Q: What does LDA give for In3Ga3N2As4 [P3m1]?
A: The mean atomic volume is 20.4 Å3/atom.

Q: What does r2SCAN give for MgPb3Se2Te2 [R3m, #160] (-2% biaxial strain in the (10-10) plane)?
A: The mean atomic volume is 29.3 Å3/atom.

Q: What does MS-B86bl give for MnFe3B4 [Pmm2, #25]?
A: The DOS within ~0.4 eV of EF is 0.469 states/eV per atom, the spin polarisation in the vicinity of the Fermi level is -29.33 % and the maximum local spin moment is 2.409 μB.

Q: What does PBEsol give for NbCr4Al3 [P4/mmm, #123]?
A: The speed of sound (longitudinal, polycrystalline) is 6.811 km/s, the speed of sound (shear waves, polycrystal) is 3.980 km/s and the θD from the mean sound velocity is 547.1 K.

Task: estimate the r2SCAN result for VPt2Al4 [R-3m, #166] (remark: not the ground state).
Answer: elastic tensor component C33 296.6 GPa, elastic tensor component C44 72.87 GPa, maximum local spin moment 2.320 μB, VRH Poisson's ratio 0.271, speed of sound (longitudinal, polycrystalline) 5.702 km/s and speed of sound (shear waves, polycrystal) 3.194 km/s

Task: estimate the rMS-RPBEl result for Ba2BiPO6 [Fm-3m].
Answer: formation energy from the elements -1.96 eV atom⁻¹

Q: What does PBEsol give for KNaZn3O4 [Cm, #8] (+2.25% biaxial strain in the (001) plane, other dimensions held)?
A: The CBM effective mass is 0.24 m_0.

Task: estimate the PBEsol result for Mg3WN4 [C2/m, #12] (-0.5% biaxial strain in the (001) plane).
Answer: mean atomic volume 11.9 Å3/atom

Q: What does r2SCAN+rVV10 give for C4H9PO4Se [Pc, #7]?
A: The reciprocal of the direction-averaged inverse hole effective mass is 1.425 m_0.

Q: What does r2SCAN give for Pb5S2Se2Te [C2/m, #12] (-2.25% uniaxial strain along [010])?
A: The mean atomic volume is 28.9 Å3/atom.

Q: What does EAM (force field) give for Co3Cu [P63/mmc] (remark: without LO-TO splitting)?
A: The highest optical phonon frequency at Γ is 310 cm-1.

Task: estimate the WC result for Au2Cu [Cmcm].
Answer: DOS within ~0.2 eV of EF 0.281 states/eV per atom

Task: estimate the CHGNet 0.3.0 (machine-learned potential) result for zinc-blende cadmium telluride.
Answer: mean atomic volume 36.5 Å3/atom
Measurements on it find a volume of 34.01 Å³/atom (diffraction).

Task: estimate the HSE06 result for Sc2O2Se [P-3m1].
Answer: theoretical energy band gap 2.07 eV

Task: estimate the PBEsol result for D022 niobium trialuminide [I4/mmm, #139] (+1% biaxial strain in the (110) plane).
Answer: DOS within ~0.2 eV of EF 0.167 states/eV per atom, mean carrier speed at the Fermi energy 2.894 10⁵ m/s, E(ε) − E(0) 3.259 meV atom⁻¹ and average of the two in-plane principal stresses (tension taken as positive) 3.263 GPa

Task: estimate the r2SCAN result for La4PdAg3 [Pmm2, #25] (+1.5% biaxial strain in the (001) plane, other dimensions held).
Answer: average nearest-neighbor distance 3.085 Å, distance from lanthanum to the closest atom in its first coordination shell 3.053 Å and distance from lanthanum to the furthest atom in its first coordination sphere 3.429 Å

Q: What does r2SCAN give for ZnWO4 [P2/c] (+1% biaxial strain in the (010) plane) (remark: doubtful)?
A: The reciprocal of the direction-averaged inverse hole effective mass is 1.598 m_0.

Task: estimate the r2SCAN result for Mg4As2N [I4/mmm, #139].
Answer: DOS within ~0.2 eV of EF 0.481 states/eV per atom, polycrystalline shear modulus in the Voigt-Reuss-Hill approximation 35.00 GPa, Hill Young's modulus EH 91.84 GPa, elastic tensor component C11 133.2 GPa, elastic tensor component C12 53.44 GPa and elastic tensor component C13 51.64 GPa

Task: estimate the PBEsol result for Ti3Ru [Fm-3m] (at 10 GPa).
Answer: theoretical energy band gap 0.00 eV

Task: estimate the PBEsol result for ordered In0.25Al0.75As [Amm2, #38].
Answer: relative energy E_rel (reference: Pmm2 ordering) 6.916 meV atom⁻¹

Q: What does PET-MAD-S 1.6 (machine-learned potential) give for Ba4AsTe2I [I4/mmm]?
A: The bulk elastic modulus is 28 GPa.

Task: estimate the PBEsol result for ordered In0.5Al0.5S [R-3m, #166].
Answer: mean atomic volume 19.8 Å3/atom

Task: estimate the PBEsol result for MgLa2TiO6 [R-3, #148].
Answer: reciprocal of the direction-averaged inverse hole effective mass 1.061 m_0

Task: estimate the HSE12s result for Mg2GdAg [I4/mmm, #139].
Answer: theoretical energy band gap 0.00 eV

Q: What does PET-MAD-S 1.6+D3(BJ) (machine-learned potential) give for MgHg3Se3Te [P3m1, #156] (+3% biaxial strain in the (11-20) plane)?
A: The mean atomic volume is 30.6 Å3/atom.

Task: estimate the MACE-MPA-0 (machine-learned potential) result for Ru3Co2Ga5 [R-3m, #166].
Answer: formation energy from the elements -0.30 eV atom⁻¹

Task: estimate the r2SCAN+rVV10 result for TaIr [Cmcm, #63].
Answer: DOS within ~0.2 eV of EF 0.535 states/eV per atom and mean carrier speed at the Fermi energy 3.780 10⁵ m/s

Q: What does r2SCAN give for HfTaNb4B8 [C2/m, #12] (+1.5% biaxial strain in the (001) plane)?
A: The distance from tantalum to the furthest atom in its first coordination sphere is 2.520 Å and the lattice strain perpendicular to the (001) planes is -0.560 %.

Task: estimate the r2SCAN result for CaOF [C2/m].
Answer: CBM effective mass 1.33 m_0

Q: What does r2SCAN+SOC give for MoCo4Al5 [P4/mmm, #123] (+2.4% biaxial strain in the (001) plane, other dimensions held)?
A: The DOS within ~0.2 eV of EF is 0.614 states/eV per atom, the E(ε) − E(0) is 18.44 meV atom⁻¹ and the average of the two in-plane principal stresses (tension taken as positive) is 9.678 GPa.

Q: What does PBEsol+SOC give for Cs4IrS4 [C2/m, #12] (remark: not the ground state)?
A: The net magnetization is 0.30 μ_B/atom.

Task: estimate the PBEsol result for CaSnNb2O8 [I-4m2, #119].
Answer: reciprocal of the direction-averaged inverse hole effective mass 4.398 m_0 and median optical transition energy 7.077 eV